First-principles data

C substituting for P (next to 1 Al and 3 Ga) in Ga2Al2NP3 (P3m1) (8.33% C) was studied in r2SCAN, where its calculated largest spacing between adjacent energy levels near the Fermi level equals 0.527 eV and its calculated energy separation between the highest filled and lowest empty states equals 0.000 eV.

Within HISS+SOC, Hg_Zn× (site 3 of 3) in Zn₃Hg₃S₂Se₄ (#156) (cell size N_atoms = 48) is found to have a calculated largest spacing between adjacent energy levels near the Fermi level of 0.849 eV and a calculated energy separation between the highest filled and lowest empty states of 0.849 eV.

Ag_Cu (site 1 of 2) in SnCu₂BeTe₄ (#82) (substitution level 1/8) was studied in PBE0 (remark: doubtful), where its calculated largest spacing between adjacent energy levels near the Fermi level equals 1.534 eV.

alpha-BaZrP2O8 (C2/m) was studied in r2SCAN50, where its calculated largest spacing between adjacent energy levels near the Fermi level equals 9.902 eV and its calculated energy separation between the highest filled and lowest empty states equals 9.902 eV.

AgYNa₂I₆ (#146) was studied in HSE06, where its calculated largest spacing between adjacent energy levels near the Fermi level equals 4.138 eV and its calculated energy separation between the highest filled and lowest empty states equals 4.138 eV.

Al_Zn× in Al₂Zn₃S₅Se (#146) (cell size N_atoms = 33) was studied in WC, where its calculated largest spacing between adjacent energy levels near the Fermi level equals 2.076 eV and its calculated energy separation between the highest filled and lowest empty states equals 0.000 eV.

Within PBEsol, B_Si in Hg₂SiTe₄ (#82) (substitution level 1/5) is found to have a calculated largest spacing between adjacent energy levels near the Fermi level of 0.510 eV and a calculated energy separation between the highest filled and lowest empty states of 0.000 eV.

Ga substituting for Al in YAB (YAl3B4O12) (R32) (1 in 6) was studied in r2SCAN, where its calculated largest spacing between adjacent energy levels near the Fermi level equals 5.995 eV and its calculated energy separation between the highest filled and lowest empty states equals 5.995 eV. In experiments on undoped YAl3B4O12 (R32), the optical gap is 7.5 eV (ultraviolet transmission cutoff).

Within B1WC, S substituting for O in Sr5Bi2O2 (P4/mmm) (1 in 8) is found to have a calculated largest spacing between adjacent energy levels near the Fermi level of 1.462 eV and a calculated energy separation between the highest filled and lowest empty states of 1.462 eV.

Rh_Al (6-fold site) in theta-Al₂O₃ (substitution level 1/24) was studied in r2SCAN+rVV10, where its calculated largest spacing between adjacent energy levels near the Fermi level equals 2.984 eV and its calculated energy separation between the highest filled and lowest empty states equals 2.984 eV. Measurements on undoped Al2O3 (θ, C2/m) find a band gap of 7.4 eV.

Within HSEsol, Te substituting for Cl in a sheet of CaZnAsCl (1 in 8) is found to have a calculated largest spacing between adjacent energy levels near the Fermi level of 1.510 eV and a calculated energy separation between the highest filled and lowest empty states of 0.000 eV.

Within HSE06, Ag substituting for Cu (site 2 of 2) in Cu2ZnSiS4 (Pc) (1 in 8) is found to have a calculated largest spacing between adjacent energy levels near the Fermi level of 3.001 eV and a calculated energy separation between the highest filled and lowest empty states of 3.001 eV. When undoped Cu2ZnSiS4 (α, orthorhombic) is measured, the band gap is 3.04 eV.

A 2D slab of FeYF₆ was studied in HSE06, where its calculated largest spacing between adjacent energy levels near the Fermi level equals 5.258 eV, its calculated energy separation between the highest filled and lowest empty states equals 5.258 eV and its highest spin moment of any atom equals 4.278 Bohr magnetons.

Within HSE06, a neutral P-on-As antisite (site 2 of 7) in In8PAs7 (Pm) (32-atom cell) is found to have a calculated largest spacing between adjacent energy levels near the Fermi level of 0.534 eV and a calculated energy separation between the highest filled and lowest empty states of 0.534 eV.

Within PBE0, Sb_Mg in Mg₆SiO₈ (#225) (substitution level 1/12) (remark: doubtful: the run may have ended in a false, metastable or unconverged electronic or spin state) is found to have a calculated largest spacing between adjacent energy levels near the Fermi level of 2.375 eV, a calculated energy separation between the highest filled and lowest empty states of 0.000 eV, a cell spin magnetic moment of 0.000 Bohr magnetons and a highest spin moment of any atom of 0.000 Bohr magnetons.

P_S (site 1 of 2) in Zn₅HgS₄Te₂ (#146) (substitution level 1/8) was studied in r2SCAN, where its calculated largest spacing between adjacent energy levels near the Fermi level equals 1.048 eV and its calculated energy separation between the highest filled and lowest empty states equals 0.000 eV.

alpha-NiK₃O₂ was studied in HSE06, where its calculated largest spacing between adjacent energy levels near the Fermi level equals 2.694 eV, its calculated energy separation between the highest filled and lowest empty states equals 2.694 eV and its highest spin moment of any atom equals 0.932 Bohr magnetons.

Pt₂RbSe₃ (#166) was studied in HSE06, where its calculated largest spacing between adjacent energy levels near the Fermi level equals 1.727 eV and its calculated energy separation between the highest filled and lowest empty states equals 1.727 eV.

Within B1WC, CaGeO₃ perovskite (#62) is found to have a calculated largest spacing between adjacent energy levels near the Fermi level of 3.726 eV and a calculated energy separation between the highest filled and lowest empty states of 3.726 eV.

Within DSH, CrCaP₂O₇ (#2) (remark: not the ground state) is found to have a calculated largest spacing between adjacent energy levels near the Fermi level of 6.792 eV, a calculated energy separation between the highest filled and lowest empty states of 6.792 eV and a highest spin moment of any atom of 3.385 Bohr magnetons.

half-Heusler TiIrAs (F-43m) was studied in GW (G0W0@r2SCAN), where its calculated largest spacing between adjacent energy levels near the Fermi level equals 0.938 eV and its calculated energy separation between the highest filled and lowest empty states equals 0.938 eV.

Within mBEEF, As_Na× in NaAsS₂ (#9) (cell size N_atoms = 32) is found to have a calculated largest spacing between adjacent energy levels near the Fermi level of 1.252 eV and a calculated energy separation between the highest filled and lowest empty states of 1.252 eV. When undoped NaAsS2 (P21/c) is measured, the band gap is 2.23 eV.

V_S× (next to 3 Pt) in PtHfS₂Se₂ (#156) (cell size N_atoms = 24) was studied in HSE06+D3(BJ), where its calculated largest spacing between adjacent energy levels near the Fermi level equals 0.270 eV and its calculated energy separation between the highest filled and lowest empty states equals 0.270 eV.

ReLi₅N₄ (#59) was studied in HSE06, where its calculated largest spacing between adjacent energy levels near the Fermi level equals 3.960 eV and its calculated energy separation between the highest filled and lowest empty states equals 3.960 eV.

Cl_Te (site 4 of 4) in Pb₇SSe₂Te₄ (#1) (substitution level 1/8) was studied in HSE06, where its calculated largest spacing between adjacent energy levels near the Fermi level equals 0.700 eV and its calculated energy separation between the highest filled and lowest empty states equals 0.000 eV.

ScSb5Se3Te6 (P1) was studied in LDA, where its calculated largest spacing between adjacent energy levels near the Fermi level equals 0.467 eV and its calculated energy separation between the highest filled and lowest empty states equals 0.467 eV.

Within vdW-DF2, Zn_Ga in Ga₂SiS (#122) (substitution level 1/20) (remark: doubtful: the moment doesn't fit the electron count, so bands are partly filled on this k-mesh) is found to have a calculated largest spacing between adjacent energy levels near the Fermi level of 0.872 eV and a calculated energy separation between the highest filled and lowest empty states of 0.000 eV.

Within B1WC, P_N (3-fold site) in KH₈N₃ (#20) (8.33% P doping) is found to have a calculated largest spacing between adjacent energy levels near the Fermi level of 3.386 eV and a calculated energy separation between the highest filled and lowest empty states of 3.386 eV.

S substituting for Cl (site 2 of 4) in GaAlCl4 (P21/c) (1 in 16) was studied in r2SCAN+rVV10, where its calculated largest spacing between adjacent energy levels near the Fermi level equals 2.500 eV and its calculated energy separation between the highest filled and lowest empty states equals 1.104 eV.

Pd_Bi (5-fold site) in HP-Bi₂O₃ (12.5% Pd doping) was studied in DD-RSH-CAM, where its calculated largest spacing between adjacent energy levels near the Fermi level equals 2.577 eV, its calculated energy separation between the highest filled and lowest empty states equals 2.577 eV, its cell spin magnetic moment equals 1 Bohr magnetons and its highest spin moment of any atom equals 0.603 Bohr magnetons. As measured, Bi2O3 (phase not stated) has a band gap of 2.8 eV (n-type).

Within HSE06, Zn_Mg× (next to 1 S and 3 Te) in Zn₅Mg₂STe₆ (#160) (cell size N_atoms = 42) is found to have a calculated largest spacing between adjacent energy levels near the Fermi level of 1.434 eV and a calculated energy separation between the highest filled and lowest empty states of 1.434 eV.

Within HISS, V_O× (site 1 of 3) in CuBa₄NaC₂O₁₀ (#121) (cell size N_atoms = 36) is found to have a calculated largest spacing between adjacent energy levels near the Fermi level of 2.285 eV and a calculated energy separation between the highest filled and lowest empty states of 2.285 eV.